According to GGA-PBE, CuInIr4O8 [F-43m] (uniaxial [110] strain of +2.4%, laterally clamped) has a density of states N(E) averaged over approximately E_F ± 0.4 eV of 0.358 states/eV per atom, an E_strain of 3.886 meV atom⁻¹ and a uniaxial tensile stress (negative in compression) of 4.435 GPa.

According to r²SCAN, cubic zirconium oxide sulfide has an electron effective mass of 0.96 m_e.

According to PBE+D3(BJ), Bi5SbTe6 [P3m1] has a cell length a of 4.405 Å, a lattice parameter c of 23.71 Å, a crystallographic density D_x of 8.053 g cm⁻³ and a ⟨d_NN⟩ of 3.089 Å.

According to PBE+D3, BaCaF2Br2 [R3m] has an electron effective mass of 0.51 m_e.

According to GGA-PBE, In (indium metal) [I41/amd] has a ⟨d_NN⟩ of 3.099 Å, a cell length a of 5.995 Å, a lattice parameter c of 3.140 Å and an average In-site bond length (6 nearest neighbors) of 3.112 Å.

At the r²SCAN level, CsCl-type LiAu [Pm-3m] shows a density of states N(E) averaged over approximately E_F ± 0.2 eV of 0.222 states/eV per atom, an elastic stiffness coefficient c11 of 59.66 GPa, an elastic stiffness coefficient c12 of 60.58 GPa and an elastic stiffness coefficient c44 of 41.68 GPa.

At the DFT-LDA level, 1T-hafnium disulphide [P-3m1] ((0001) plane strained biaxially by +1%) shows a lowest optical phonon frequency at Γ (imaginary shown as negative) of 152.7 cm^-1.

At the PBE0 level, TlInClBr [P4mm] shows a calculated bandgap energy of 3.03 eV.

At the rev-vdW-DF2 level, Ge2In2Te5 [P-3m1] shows a cell volume per atom of 29.5 Å^3/atom.

According to GGA-PBEsol, Cu3AgBr4 [P-43m] has a lowest optical phonon frequency at Γ (imaginary shown as negative) of 27.40 cm^-1.

As measured, MoRe (phase not stated) at ambient pressure has a band gap of 0 eV (a metal, no gap). At the GGA-PBE level, MoRe [Pm-3m] (at 16 GPa) shows a calculated bandgap energy of 0.00 eV.

According to GGA-PBE, ScInGa2O6 [R3] ((0001) plane strained biaxially by -0.75%) has a calculated E_g^dir of 2.751 eV.

At the MACE-MPA-0 (machine-learned potential) level, ScInGa2Al2N6 [Cm] ((100) plane strained biaxially by -0.5%) shows an E_strain of 0.510 meV atom⁻¹ and a mean biaxial stress (tension positive) of -1.315 GPa.

At the GGA-PBEsol level, Y3ScP4 [Pm-3m] shows a formation energy from the elements of -1.61 eV atom⁻¹.

In experiments on HfZrSi2O8 (alloy, I41/amd), the highest zone-centre phonon is 1014 cm⁻¹ (Raman spectroscopy). At the r²SCAN level, HfZrSi2O8 [Cm] (remark: without LO-TO splitting) shows a highest optical phonon frequency at Γ of 953 cm^-1.

At the GFN1-xTB (tight binding) level, TiO2 [P3121] (+2% biaxial strain in the (0001) plane, other dimensions held) shows an E_strain of 5.024 meV atom⁻¹ and a mean biaxial stress (tension positive) of 2.305 GPa.

According to MS2, In2GaAlO6 [P-6m2] ((0001) plane strained biaxially by +2.4%) has a calculated E_g^dir of 2.209 eV.

Experimentally, Ag (Fm-3m) has a volume of 17.06 Å³/atom (diffraction). At the GFN1-xTB (tight binding) level, Ag [R-3m] shows a cell volume per atom of 18.9 Å^3/atom.

At the GGA-PBEsol level, Ga2Al2P3As [Pm] (+3.6% (100) biaxial strain, out-of-plane dimension fixed) (remark: doubtful) shows a mean high-frequency relative permittivity of 10.80 and a static refractive index n(0) averaged over directions of 3.286.

According to GGA-PBE, Fe6PdPt [P4/mmm] has a magnetic moment of 2.07 μB/atom.

At the GGA-PBE level, TiReGe [P-62m] (uniaxial strain ε = -1% along [11-20]) shows a cell volume per atom of 15.2 Å^3/atom.

At the r²SCAN level, NbWCN [Pmm2] (sheared by +4.5% between the [010] and [001] axes) shows a calculated bandgap energy of 0.00 eV.

According to GGA-PBEsol, TaNbO5 [P2/m] has a formation energy from the elements of -2.79 eV atom⁻¹.

At the WC level, In3GaS4 [Cmmm] (remark: doubtful: it includes the strain energy of another functional's geometry) shows a formation energy from the elements of -0.47 eV atom⁻¹.

According to GGA-PBEsol, BaLa2ZrO6 [P21/c] (-3% uniaxial strain along [010]) has a calculated E_g^dir of 2.396 eV.

According to AM05, Pd2Ni2GeSi3 [Pm] ((001) plane strained biaxially by +1%) has a density of states N(E) averaged over approximately E_F ± 0.2 eV of 0.299 states/eV per atom, an E_strain of 1.745 meV atom⁻¹ and a mean biaxial stress (tension positive) of 2.081 GPa.

At the SevenNet-l3i5+D3(BJ) (machine-learned potential) level, Sc3Ga2AlN6 [Cm] shows a cell volume per atom of 12.4 Å^3/atom.

According to GGA-PBEsol, CoCu2Sn [P4mm] has a crystallographic density D_x of 9.412 g cm⁻³, a ⟨d_NN⟩ of 2.519 Å, a cell length a of 3.141 Å, a lattice parameter c of 5.451 Å and an average Sn-site bond length (14 nearest neighbors) of 2.812 Å.

At the DFT-LDA level, FeCo3 [Pm-3m] shows a density of states N(E) averaged over approximately E_F ± 0.2 eV of 1.883 states/eV per atom, an average Fermi velocity of 2.137 10⁵ m/s, a spin polarization ratio near the Fermi energy of 20.88 % and a highest spin moment of any atom of 1.940 Bohr magnetons.

At the GGA-PBEsol level, an isolated sheet of GeS2 (germanium(IV) sulfide) (uniaxial strain ε_yy = +1.5%, y in-plane and ⊥ shortest lattice vector) shows an E_strain of 1.736 meV atom⁻¹ and an in-plane uniaxial stress (+ tensile, − compressive) of 1.152 N/m.

At the revPBE level, Sc2Ru3Ni3C2 [P-4m2] shows a density of states N(E) averaged over approximately E_F ± 0.2 eV of 0.656 states/eV per atom.

In the lab, unstrained AlN (P63mc) shows a band gap of 6.02 eV. At the B3PW91 level, 2H-aluminium nitride (uniaxial [11-20] strain of +3%, laterally clamped) shows a calculated E_g^dir of 5.676 eV.